Ca2O8Sn3 (C2/m, monoclinic) was studied in G0W0 with the Bethe-Salpeter equation (from r²SCAN) (remark: estimated for the indirect exciton, with the direct one at 4.77 eV), where its computed optical energy gap from BSE on top of G0W0 equals 4.47 eV.

Within G0W0 with the Wannier-Mott model (from r²SCAN), AsS2Te (P1, triclinic) (remark: estimated for the indirect exciton, with the direct one at 1.89 eV, and with the binding by the Wannier-Mott model) is found to have a computed optical energy gap from BSE on top of G0W0 of 1.73 eV.

Within G0W0 with the Bethe-Salpeter equation (from r²SCAN), BaTm2O4 (Pnma) (remark: 4f levels left out) is found to have a computed optical energy gap from BSE on top of G0W0 of 5.14 eV, a lowest zero-momentum exciton energy EX (G0W0/BSE) of 5.14 eV and a computed exciton binding energy Eb accounted for in the optical band gap of 0.39 eV.

Ag3F6Na3O6W2 (R-3, rhombohedral) was studied in G0W0 with the Bethe-Salpeter equation (from r²SCAN) (remark: estimated for the indirect exciton, with the direct one at 3.37 eV), where its computed optical energy gap from BSE on top of G0W0 equals 3.10 eV.

Within G0W0 with the Bethe-Salpeter equation (from r²SCAN), thortveitite-type indium pyrosilicate is found to have a computed optical energy gap from BSE on top of G0W0 of 5.24 eV, a lowest zero-momentum exciton energy EX (G0W0/BSE) of 5.30 eV and a computed exciton binding energy Eb accounted for in the optical band gap of 0.47 eV.

Within G0W0 with the Wannier-Mott model (from r²SCAN), discandium trisulfide (Fddd, orthorhombic) (remark: with the binding by the Wannier-Mott model) is found to have a computed optical energy gap from BSE on top of G0W0 of 2.44 eV and a lowest zero-momentum exciton energy EX (G0W0/BSE) of 2.47 eV. As measured, it has a band gap of 2.78 eV.

Within G0W0 with the Wannier-Mott model (from r²SCAN), Cd3Se4Zn (P-43m, cubic) (remark: with the binding by the Wannier-Mott model) is found to have a computed optical energy gap from BSE on top of G0W0 of 1.86 eV and a lowest zero-momentum exciton energy EX (G0W0/BSE) of 1.86 eV.

calcium ferrite-type strontium indium oxide was studied in G0W0 with the Bethe-Salpeter equation (from r²SCAN), where its computed optical energy gap from BSE on top of G0W0 equals 3.70 eV, its lowest zero-momentum exciton energy EX (G0W0/BSE) equals 3.75 eV and its computed exciton binding energy Eb accounted for in the optical band gap equals 0.22 eV. Experimentally, it has a band gap of 3.67 eV (orthorhombic, powder, diffuse reflectance).